Computed values

When trigonal NbW4Si3C8 (#156) is calculated with DFT-PBEsol, the V/N is 12 Å³ per atom. We ran MACE-MPA-0 (machine-learned potential) on orthorhombic Fe3GaN (#63) and found that its V/N is 11 Å³ per atom. We ran DFT-PBEsol on tetragonal Ga2SnTe (#122) and found that its V/N is 30 Å³ per atom. We ran r2SCAN+D3(BJ) on monoclinic As2TeSeBr2 (#6) and found that its V/N is 28 Å³ per atom. We ran DFT-PBEsol on Zr4AlCdC2 (P-6m2) and found that its V/N is 17 Å³ per atom. We ran DFT (r2SCAN) on rhombohedral V3W3Sb2 (#155) and found that its V/N is 16 Å³ per atom. We ran rVV10 on CrCl2 (Cmc21) (remark: not the ground state) and found that its V/N is 23 Å³ per atom. When CrCl2 (Pnnm) is measured, the volume is 22.88 Å³/atom (diffraction). When Rb2NaFeBr6 (Fm-3m) is calculated with DFT-PBEsol (remark: not the ground state), the V/N is 31 Å³ per atom. When tetragonal Zr4Ir4FeCoNi2Al4 (#121) (+3% biaxial strain in the (001) plane) is calculated with DFT-PBEsol, the V/N is 15 Å³ per atom. When tetragonal SrNi2Pb2 (#139) is calculated with DFT (r2SCAN), the V/N is 23 Å³ per atom. We ran r2SCAN+rVV10 on CTe2 (Cmce) and found that its V/N is 34 Å³ per atom. We ran DFT-PBEsol on tetragonal CrSb2O6 (#136) and found that its V/N is 12 Å³ per atom.